Calculated properties

Formula & Symmetry & Case & Theory & Remark & Result & expt. \\
\hline
Sr2TiPbO6 & I4/m & - & WC & doubtful: it includes the strain energy of another functional's geometry & energy of formation -2.47 eV/atom & - \\
ordered Sc0.5Al0.5N & P4/mmm & - & PBE & - & lattice constant a 3.061 Å; lattice constant c 4.348 Å; density 4.075 g/cm³; mean distance to the nearest neighbour 2.164 Å; shortest distance from Al to its first shell of neighbours 2.164 Å; longest distance from Al to its first shell of neighbours 2.174 Å & - \\
BaSrRu2O6 & Imm2 & - & AM05 & - & volume 12.4 Å³/atom & - \\
ordered Sn0.25Si0.25Ge0.5 & Pmm2 & - & PET-OMat-S (machine-learned potential) & - & energy of formation 0.33 eV/atom & - \\
TaNbO4 & Cmmm & at 12 GPa & LDA & - & density of states within about 0.2 eV of the Fermi level 0.450 states/eV per atom & - \\
Ga4TeSe2S & P3m1 & - & r²SCAN+D3(BJ) & - & mean electron mass 0.15 m_e & - \\
Hf2SnGeO8 & Immm & +1% biaxial strain in the (100) plane & revTPSS & - & energy relative to the unstrained cell 1.819 meV/atom; mean in-plane stress, positive in tension 3.443 GPa & - \\
Sc2PbTiO6 & Pmn21 & - & MACE-MPA-0 (machine-learned potential) & without LO-TO splitting & top optical phonon 621 cm-1 & - \\
Ta5VC6 & C2/m & - & PET-OMat-S (machine-learned potential) & - & volume 10.9 Å³/atom & - \\
CaNi2As2 & I4/mmm & - & LDA & - & calculated band gap 0.00 eV & band gap 0 eV (a metal, no gap) \\
MnFe2CoB2 & Cm & - & PBEsol & - & energy of formation -0.38 eV/atom & - \\
ordered Ru2Ge0.5Si0.5 & P-6m2 & P = 6 GPa & PBE & - & density of states within about 0.2 eV of the Fermi level 1.391 states/eV per atom & - \\
trigonal selenium & P3221 & - & PBE+D3(BJ) & - & lowest optical phonon at the zone centre (negative if imaginary) 125.4 cm⁻¹ & - \\
CdSiO3 & C2/m & - & PBE & - & mean electron mass 0.34 m_e & - \\
Li3CuB4C4 & P2/m & uniaxial strain ∥ [001]: -1.5% & r2SCAN & - & calculated smallest direct gap 0.470 eV & - \\
γ-titanium monohydride & P42/mmc & +1.5% (001) biaxial strain & PET-OMAD-S (machine-learned potential) & - & volume 9.8 Å³/atom & - \\
AuCu2In3 & P-3m1 & - & PET-OMat-S (machine-learned potential) & - & elastic constant C44 21.65 GPa; Poisson's ratio (Hill average) 0.425 & - \\
ZnSn2O3 & - & sheet & HSE06 & - & calculated band gap 2.97 eV & - \\
Mo5Ag2 & Fmmm & -0.75% (001) biaxial strain & r2SCAN & - & lattice constant a 3.158 Å; lattice constant b 4.297 Å; lattice constant c 32.85 Å; density 10.36 g/cm³; mean distance to the nearest neighbour 2.666 Å; shortest distance from Ag to its first shell of neighbours 2.666 Å & - \\
spinel Y2CdS4 & - & P = 1 GPa & PBEsol & - & mean electron mass 0.22 m_e & - \\
CdCuCo4O8 & F-43m & - & CHGNet 0.3.0 (machine-learned potential) & - & elastic constant C11 105.7 GPa; elastic constant C12 116.9 GPa; elastic constant C44 22.10 GPa & - \\
CdSnI4 & - & two-dimensional crystal & HSE06 & - & calculated smallest direct gap 2.933 eV & - \\
Pt7Cu & Fm-3m & - & r²SCAN+SOC & - & density of states within about 0.2 eV of the Fermi level 1.158 states/eV per atom & - \\
ordered PbS0.5Se0.5 & P4/mmm & uniaxially strained by +3% along [001], zero transverse strain & PBEsol & without LO-TO splitting & top optical phonon 89 cm-1 & - \\